Calculated properties

[PET-OMat-S (machine-learned potential)] ordered Mg0.5Zn0.5O [R-3m, rhombohedral], -1% biaxial strain parallel to (0001): energy relative to the unstrained cell = 2.119 meV/atom, mean in-plane stress, positive in tension = -3.467 GPa
[DFT (PBEsol)] ordered Mo0.4W0.6 [C2/m, monoclinic], using the Nb2W3 cell parameters: mean distance to the nearest neighbour = 2.760 Å, mean distance from the Mo site to its 14 nearest neighbours = 2.949 Å
[DFT (PBE)] K6TaNbO16 [C2, monoclinic], -3% biaxial strain parallel to (001): lattice constant a = 10.31 Å, lattice constant b = 6.693 Å, lattice constant c = 10.93 Å, density = 3.405 g/cm³, mean distance to the nearest neighbour = 1.845 Å, shortest distance from Ta to its first shell of neighbours = 2.016 Å
[PET-OMAD-S+D3(BJ) (machine-learned potential)] silicon dioxide [Ima2, orthorhombic]: volume = 17.6 Å³/atom [measured: SiO2 (P3221): volume = 12.55 Å³/atom (diffraction)]
[r2SCAN meta-GGA] ordered Zr0.5Hf0.5O2 [P2_1/c, monoclinic], -2.25% uniaxial strain parallel to [001]: calculated smallest direct gap = 4.311 eV
[PET-MAD-S 1.6 (machine-learned potential)] fluorite-type PtAl2 [Fm-3m] (remark: without LO-TO splitting): highest zone-center phonon = 286 cm-1
[DFT-LDA] ordered MoS0.5Se1.5, nanosheet, uniaxial Δa/a0 = +1.6%, with a the shortest lattice vector (remark: doubtful): electron affinity = 3.80 eV
[DFT (PBEsol)] L12 Pt3In: elastic constant C44 = 97.28 GPa, Poisson's ratio (Hill average) = 0.350, longitudinal speed of sound in a polycrystal = 4.255 km/s, transverse speed of sound in a polycrystal = 2.045 km/s, elastic Debye temperature = 272.1 K [measured: Debye temperature = 272 K (Cu3Au type, calorimetric, extrapolated to 0 K)]
[PBE0@PBE] InAlP2 [P-4m2]: calculated smallest direct gap = 3.158 eV [measured: Al0.5In0.5P (alloy, F-43m): smallest direct gap = 2.61 eV (film, 6e+17 carriers per cm³, p-type cladding layer in laser structure, photoreflectance)]
[SevenNet-0 (machine-learned potential)] Sn2PbSi [R3m] (remark: doubtful: it relaxed to a cell whose proportions differ from the given one's by over 8%): elastic constant C44 = 7.97 GPa, Poisson's ratio (Hill average) = 0.413, longitudinal speed of sound in a polycrystal = 2.850 km/s, transverse speed of sound in a polycrystal = 1.096 km/s, elastic Debye temperature = 115.1 K
[DFT (PBE)] BaZnOSe [Pm, monoclinic], -1.5% biaxial strain parallel to (001): longest distance from Zn to its first shell of neighbours = 2.046 Å, strain normal to the (001) plane = 1.568 %
[GW (G₀W₀@PBE)] AlBNP [P3m1, trigonal], external pressure of 5 GPa: calculated smallest direct gap = 2.376 eV
[DFT (PBEsol)] Na6BiSbO8 [P2, monoclinic], -4.5% biaxial strain parallel to (100) (remark: doubtful): calculated band gap = 1.40 eV
[DFT (PBE)] chloromagnesite (magnesium dichloride) (remark: doubtful): hole mass (harmonic mean over directions) = 1.245 m_e
[DFT-LDA] carbon dioxide [P6_222, hexagonal], external pressure of 6 GPa (remark: doubtful): electron effective mass = 1.12 m_e
[r2SCAN0] anatase TiO2 [I41/amd], +3% biaxial strain in the (001) plane, other dimensions held: calculated smallest direct gap = 4.837 eV [measured: unstrained TiO2 (anatase, I41/amd): smallest direct gap = 3.5 eV]